First-principles data

PbBOF3 in P2_1/c, monoclinic; HSE06; calculated direct gap Eg^dir: 6.67 eV; bandgap calculated with spin–orbit coupling (SOC): 5.86 eV; calculated min. direct gap (incl. SOC): 6.10 eV
Tl4ScBr7 in C2/m; HSE06; calculated direct gap Eg^dir: 3.28 eV; bandgap calculated with spin–orbit coupling (SOC): 3.04 eV; calculated min. direct gap (incl. SOC): 3.24 eV
BaCd2P2 in P-3m1, trigonal; HSE06; calculated direct gap Eg^dir: 1.54 eV; bandgap calculated with spin–orbit coupling (SOC): 1.52 eV; vs measured: band gap 1.51 eV (extrapolated with Varshni's formula, for 0 K, by photoluminescence)
Rb2UBr6 in P2_1/c, monoclinic; HSE06; calculated direct gap Eg^dir: 3.12 eV
AlCrF6 in R-3, rhombohedral; HSE06; calculated direct gap Eg^dir: 5.62 eV
LaH(CN2) in P2_1/m, monoclinic; HSE06; calculated direct gap Eg^dir: 4.24 eV; bandgap calculated with spin–orbit coupling (SOC): 4.13 eV
RbAgThTe3 in Cmcm, orthorhombic; HSE06; calculated direct gap Eg^dir: 1.94 eV; bandgap calculated with spin–orbit coupling (SOC): 1.65 eV; calculated min. direct gap (incl. SOC): 1.77 eV
Cs2Li2PaS4 in C2/m, monoclinic; HSE06; calculated direct gap Eg^dir: 2.08 eV
Sr3WO6 (tristrontium tungstate) in R-3, rhombohedral; HSE06; calculated direct gap Eg^dir: 4.75 eV; bandgap calculated with spin–orbit coupling (SOC): 4.70 eV; calculated min. direct gap (incl. SOC): 4.70 eV
AgSbO(SeO3)2 in Cmcm; HSE06; calculated direct gap Eg^dir: 3.27 eV; bandgap calculated with spin–orbit coupling (SOC): 3.24 eV; calculated min. direct gap (incl. SOC): 3.24 eV
Rb4SeS in P4/mmm; HSE06; calculated direct gap Eg^dir: 2.83 eV; bandgap calculated with spin–orbit coupling (SOC): 2.79 eV
K2OsCl4F2 in I4/mmm, tetragonal; r²SCAN+rVV10; calculated direct gap Eg^dir: 1.00 eV; bandgap calculated with spin–orbit coupling (SOC): 0.69 eV
Ca4Mn2O7 in Cmce, orthorhombic; HSE06; calculated direct gap Eg^dir: 3.79 eV
SrPbS2 in P4/mmm, tetragonal; HSE06; calculated direct gap Eg^dir: 1.34 eV; bandgap calculated with spin–orbit coupling (SOC): 0.61 eV; calculated min. direct gap (incl. SOC): 0.61 eV
AlSbO3 in R-3; HSE06; calculated direct gap Eg^dir: 4.73 eV; bandgap calculated with spin–orbit coupling (SOC): 3.82 eV; calculated min. direct gap (incl. SOC): 4.73 eV
K2MnS2 in Ibam; HSE06; calculated direct gap Eg^dir: 3.78 eV